Calculated properties

With LDA (VWN), we obtain for cubic BaCu<sub>3</sub>O<sub>4</sub> (Pm-3n, no. 223) a calculated bandgap energy of 0.0 eV.
Calculations on trigonal IrCu<sub>2</sub>Al<sub>3</sub> (P-3m1, no. 164) with r²SCAN yield a calculated bandgap energy of 0.0 eV.
With HISS+SOC, we obtain for hexagonal ZrNiGa (P6<sub>3</sub>/mmc, no. 194) a calculated bandgap energy of 0.0 eV.
With PBEsol+DMFT, we obtain for orthorhombic CuGeO<sub>3</sub> a calculated bandgap energy of 3.4 eV. When it is measured, the optical gap is 3.5 eV (roughly, at an unstated temperature, from the absorption edge).
Calculations on triclinic C<sub>4</sub>H<sub>6</sub>Cl<sub>10</sub>Ge<sub>4</sub> (P-1, no. 2) (-0.5% [010] uniaxial strain) with r2SCAN+D3(BJ)-ATM yield a calculated bandgap energy of 4.4 eV.
With r2SCAN+rVV10, we obtain for triclinic Co<sub>4</sub>Pd<sub>5</sub>PtNi<sub>2</sub> (P1, no. 1) (P1 atomic arrangement with 40% mixed pairs) a calculated bandgap energy of 0.0 eV.
With HSE12s, we obtain for monoclinic HfTiS<sub>2</sub>Se<sub>2</sub> (Cm, no. 8) a calculated bandgap energy of 0.8 eV.
Calculations on ferrocene (C<sub>10</sub>H<sub>10</sub>Fe) (P2<sub>1</sub>/c, no. 14) (at 2 GPa) with HSE06+D3 yield a calculated bandgap energy of 4.9 eV.
With N12, we obtain for trigonal Li<sub>2</sub>TeCl<sub>6</sub> (P-31m, no. 162) (+4.5% [1-100] uniaxial strain) a calculated bandgap energy of 2.8 eV.
With GGA-PBEsol, we obtain for cubic IrRuZnGa (F-43m, no. 216) a calculated bandgap energy of 0.0 eV.
Calculations on tetragonal Pt<sub>4</sub>CoCuAl<sub>6</sub> (I4/mmm, no. 139) with WC yield a calculated bandgap energy of 0.0 eV.
Calculations on cubic K<sub>3</sub>SF (Pm-3m, no. 221) with r²SCAN yield a calculated bandgap energy of 3.1 eV.
Calculations on monoclinic Cd<sub>3</sub>S<sub>2</sub>Te (Cm, no. 8) (ordered Imm2 structure) with HSE yield a calculated bandgap energy of 1.4 eV.
Calculations on orthorhombic LaGaAsBi (C222<sub>1</sub>, no. 20) (lattice parameters set to LaGaSbBi values) with HSE yield a calculated bandgap energy of 0.0 eV.
With HISS+SOC, we obtain for monoclinic RbLiAg<sub>2</sub>Se<sub>2</sub> (C2/m, no. 12) a calculated bandgap energy of 3.2 eV.
Calculations on cubic perovskite SrSnO<sub>3</sub> (ε<sub>biax</sub> = -1.5% in the (111) plane) with HSE03 yield a calculated bandgap energy of 3.1 eV. When unstrained SrSnO3 (orthorhombic perovskite, Pnma) is measured, the band gap is 4.27 eV (indirect).
With GGA-PBEsol, we obtain for Au2CuIn2 (C2/m) a calculated bandgap energy of 0.0 eV.
With r²SCAN, we obtain for tetragonal BeGa<sub>2</sub>Te<sub>4</sub> (I-4, no. 82) a calculated bandgap energy of 1.2 eV.
With SCAN+rVV10, we obtain for hexagonal Nb<sub>3</sub>AlN<sub>2</sub> (P6<sub>3</sub>/mmc, no. 194) a calculated bandgap energy of 0.0 eV.
With rVV10, we obtain for monoclinic C<sub>2</sub>H<sub>9</sub>N<sub>4</sub>O<sub>4</sub>P (Cc, no. 9) (remark: doubtful: the cell isn't fully relaxed) a calculated bandgap energy of 4.8 eV.
Calculations on Hg3ZnSe4 (Amm2) with LDA yield a calculated bandgap energy of 0.0 eV.
With GGA-PBEsol, we obtain for ZnCdSe4 (P21/c) (+2.25% shear strain between [001] and [010]) a calculated bandgap energy of 0.6 eV.
With HSE, we obtain for rhombohedral Li<sub>2</sub>SiWO<sub>6</sub> (R-3, no. 148) (R-3 atomic arrangement with 100% mixed pairs) a calculated bandgap energy of 4.3 eV.
With SG4, we obtain for NbW5Mo (Fmm2) (+2% biaxial strain in the (010) plane) a calculated bandgap energy of 0.0 eV.
With HSE, we obtain for PdNiCuSb (Pmmm) a calculated bandgap energy of 0.0 eV.
With GGA-PBEsol, we obtain for CuNiAl12 (R-3) a calculated bandgap energy of 0.0 eV.
With LDA, we obtain for SrO2 (Pnma) (-0.8% biaxial strain in the (001) plane) a calculated bandgap energy of 2.3 eV.
With HSE, we obtain for rhombohedral Pb<sub>4</sub>S<sub>2</sub>SeTe (R-3m, no. 166) (R-3m atomic arrangement with 20% mixed pairs) a calculated bandgap energy of 0.8 eV.
Calculations on rhombohedral Ga<sub>4</sub>Te<sub>2</sub>SeS (R3m, no. 160) with rVV10 yield a calculated bandgap energy of 0.2 eV.
Calculations on rhombohedral Zn<sub>3</sub>Al<sub>2</sub>S<sub>5</sub>Se (R3, no. 146) (ε<sub>biax</sub> = +1% in the (0001) plane) with revPBE0 yield a calculated bandgap energy of 4.1 eV.
With GGA-PBEsol, we obtain for cubic BaSi<sub>2</sub> (P4<sub>3</sub>32, no. 212) a calculated bandgap energy of 0.0 eV. Experimentally, BaSi2 (orthorhombic, BaSi2 type, Pnma) has a band gap of 1.3 eV (300 K, indirect; one of two listed values).
Calculations on HfNb3Si2C6 (P3m1) with rMS-RPBEl yield a calculated bandgap energy of 0.0 eV.